DFT results

Calculations on GaAl$_{3}$N$_{3}$P in Amm2 (uniaxially strained by -1% along [010]) with PET-OMat-S+D3(BJ) (machine-learned potential) yield a volume per atom of 13 Å³ per atom. Calculations on AgCoZnGa in F-43m with MACE-MPA-0 (machine-learned potential) yield a heat of formation of 0.0 eV per atom. With optB88-vdW, we obtain for hcp Ag in P63/mmc a volume per atom of 18 Å³ per atom. Measurements on it find a volume of 17.81 Å³/atom (diffraction). With r²SCAN, we obtain for cotunnite hafnia ((001) biaxial strain, ε = -2.4%) a strain energy of 17.38 meV/atom and a mean biaxial stress (tension positive) of -12.19 GPa. Calculations on Fr$_{2}$LuAgBr$_{6}$ in Fm$\bar{3}$m (uniaxially strained by -1.5% along [110]) with HSE yield a calculated minimum direct energy gap of 4.628 eV. Calculations on ZrReSe$_{3}$Te in P3m1 (pressurized to 4 GPa) with r²SCAN+rVV10 (remark: without LO-TO splitting) yield a highest-frequency Γ mode without LO–TO splitting of 285 cm⁻¹. Calculations on YAgOS in R$\bar{3}$m with r²SCAN yield a calculated minimum direct energy gap of 1.402 eV. With HSEsol, we obtain for BaSrCuO$_{2}$Se in I4/mmm a volume per atom of 18 Å³ per atom. With r²SCAN, we obtain for HfSn$_{2}$PtS$_{8}$ in C2/m a hole effective mass m$_{h}$* harmonically averaged over directions of 0.968 mₑ. With PET-OMat-S (machine-learned potential), we obtain for ordered Mg$_{0.5}$Hg$_{0.5}$Se in P4/mmm a volume per atom of 23 Å³ per atom. With GGA-PBEsol, we obtain for Cd$_{4}$S$_{3}$O in P$\bar{4}$3m a heat of formation of -0.7 eV per atom. Calculations on Mg2IrAl3 in R-3m with GGA-PBEsol yield a volume per atom of 17 Å³ per atom.